First-principles data

r2SCAN run on V5Mn6Si in No. 65 (remark: doubtful) finished: cell parameter a = 4.211 Å, b = 12.64 Å, unit-cell edge length c = 5.965 Å, density = 6.406 g/cm3, mean NN distance = 2.566 Å
PET-OMat-S (machine-learned potential) run on CoGe2 in No. 136 finished: V/N = 17 A^3/atom
PET-OMat-S+D3(BJ) (machine-learned potential) run on Ga4SbAs3 in P63mc finished: E_f = -0.2 eV per atom
PBEsol+DMFT run on Fe3Ir8 in No. 12, +2.25% [001]/[010] shear strain finished: largest local d moment surviving at long times in the paramagnet = 1.166 μB, largest unscreened (instantaneous) d-shell local moment = 2.143 μB, mass enhancement m*/m = 1.800
PBEsol run on LiBiO3 in No. 161 (remark: doubtful) finished: static dielectric constant = 18
PBEsol run on Ba2La2O5 in No. 14 finished: V/N = 18 A^3/atom
MACE-MPA-0 (machine-learned potential) run on hexagonal Mn3Sn in No. 194 finished: V/N = 14 A^3/atom; vs measured: volume 15.77 Å³/atom (diffraction)
r2SCAN+rVV10 run on Li2SrPH in No. 63 finished: theoretical energy band gap = 1.8 eV
r2SCAN+rVV10 run on ordered Cd0.25Mg0.75S0.625Te0.375 in No. 156, under biaxial strain of +1% in the (0001) plane, other dimensions fixed finished: theoretical minimum direct band gap = 0.972 eV
SevenNet-0 (machine-learned potential) run on BaDyO6I in No. 149 finished: V/N = 17 A^3/atom
PBEsol run on Zr2FeAu in No. 26 finished: E_f = -0.4 eV per atom
r2SCAN run on HfNb3Pt4Si4 in No. 6 finished: E_f = -0.9 eV per atom
PBEsol run on ScInAlN3 in No. 156, +1.2% [0001] uniaxial strain finished: V/N = 13 A^3/atom
PBEsol run on Nb2Ga3 in No. 63, using the Hf2Ga3 cell parameters finished: mean NN distance = 2.608 Å, average distance from the Nb site to its first coordination shell = 2.950 Å
PBEsol run on LaLuAl2O6 in R32 finished: electron band mass = 1.60 m_0
LDA run on BeCdHgSe3 in P3m1 (remark: doubtful: the gap is so narrow that the bands may be inverted) finished: hole effective mass mh* harmonically averaged over directions = 0.104 m_0
HSE06 run on MnNiSb2 in P-3m1 (remark: not the ground state) finished: V/N = 20 A^3/atom
PBEsol run on FeTi2Si2 in No. 127, under biaxial strain of +1.5% in the (100) plane, other dimensions fixed finished: net magnetization = 0.2 μ_B/atom
r2SCAN run on TaPd in No. 129, ε_biax = +3% in the (001) plane finished: lattice strain Δd/d0 of the (001) planes = -3.056 %
mBEEF run on AgCuSO4 in No. 82 finished: theoretical energy band gap = 0.6 eV
PBEsol run on MnCu14Ge in P4/mmm (remark: without LO-TO splitting) finished: highest phonon wavenumber at q = 0 (without LO–TO splitting) = 265 1/cm
LDA run on VSn4 in No. 121 (remark: doubtful) finished: maximum local spin moment = 0.769 μB
evGW0@r2SCAN run on Cd3HgZnS5 in R3m finished: theoretical energy band gap = 1.5 eV
r2SCAN run on Mg2AgAu3Hg10 in No. 8 finished: V/N = 23 A^3/atom
PET-MAD-S 1.6 (machine-learned potential) run on Au4AgSn in No. 12 finished: V/N = 19 A^3/atom
TPSS run on SiTe2 in Pa-3 (remark: doubtful: it includes the strain energy of another functional's geometry) finished: E_f = 0.2 eV per atom
HSE06 run on cubic Hf3N4 in No. 220, +2.4% [111] uniaxial strain (remark: doubtful) finished: total energy per atom referenced to zero strain = 5.302 meV/atom
BEEF-vdW run on Mn3Ni2 in No. 123 (remark: doubtful: it includes the strain energy of another functional's geometry) finished: E_f = 0.0 eV per atom
PBEsol run on Fe5GaAl2 in No. 131 finished: V/N = 11 A^3/atom
PBEsol+D3(BJ) run on C10H6Br2CuI4N2 in No. 2 (remark: doubtful: it includes the strain energy of another functional's geometry) finished: E_f = 0.0 eV per atom
PBEsol run on ZnInSiN3 in No. 9 finished: hole effective mass mh* harmonically averaged over directions = 0.806 m_0
PBEsol+SOC run on TiAu2Zn in No. 123 finished: D(E) averaged from about 0.2 eV below to about 0.2 eV above EF = 0.690 states/eV per atom, maximum local spin moment = 0.634 μB, magnitude of the largest atomic orbital magnetic moment = 0.017 μB